Within PET-OMat-S (machine-learned potential), CuLi3Cl4 (I-42m, no. 121) is found to have a mean atomic volume of 20.5 A^3/atom.

Ta2BaO6 (P-31m, no. 162) ((0001) plane strained biaxially by -0.8%) was studied in DFT (r2SCAN) (remark: without LO-TO splitting), where its highest optical phonon frequency at Γ equals 781 1/cm.

BiMnSbO6 (P312, no. 149) was studied in PET-OMat-S (machine-learned potential), where its B_0 equals 100 GPa.

Within DFT (r2SCAN), PbCaSeO6 (P312, no. 149) is found to have a volumetric mass density of 5.905 g/cc, a mean NN distance of 1.918 Å, a unit-cell parameter a of 5.261 Å, a lattice parameter c of 4.953 Å and a mean distance between the lead site and the 6 closest atoms of 2.159 Å.

Within DFT (LDA), RuScCa2O6 (Fm-3m, no. 225) (remark: not the ground state) is found to have a calculated band-gap energy of 0.00 eV.

Within DFT-PBEsol, CoNi (Fddd, no. 70) (remark: doubtful: it relaxed to a cell whose proportions differ from the given one's by over 8%) is found to have a mean atomic volume of 10.4 A^3/atom.

Al4Ba3O9 (R-3m, no. 166) was studied in PBE0-1/3, where its calculated band-gap energy equals 7.22 eV.

Within DFT (r2SCAN), AlSc2Cs3Sb3H3 (R3, no. 146) (remark: doubtful) is found to have a m_e* of 1.29 m_e.

Within DFT-PBEsol, Cs2OsZnC6N6 (Fm-3m) is found to have a lowest photon energy hν with α ≥ 10 μm⁻¹ of 4.425 eV, a reflectance at 589 nm of 10.70 %, a real refractive index (589 nm) of 1.972, an extinction coefficient at 589 nm of 0.000, a real refractive index (193 nm) of 1.801 and an extinction coefficient at 193 nm of 0.337.

TiCo3Ga4 (P4/mmm) (on the lattice of MnCo3Ga4) was studied in DFT (LDA) (remark: doubtful: a control may not isolate what it is meant to, or may not be quite as described), where its electronic density of states near the Fermi level (within about 0.2 eV) equals 0.649 states/eV per atom.

AlAu (P4/nmm, no. 129) was studied in OFR2, where its mean atomic volume equals 16.6 A^3/atom.

Within hybrid DFT (HSE06), AgNO3 (R-3c, no. 167) is found to have a mean atomic volume of 13.9 A^3/atom. Experiment gives AgNO3 (Pbca) a volume of 12.97 Å³/atom (diffraction).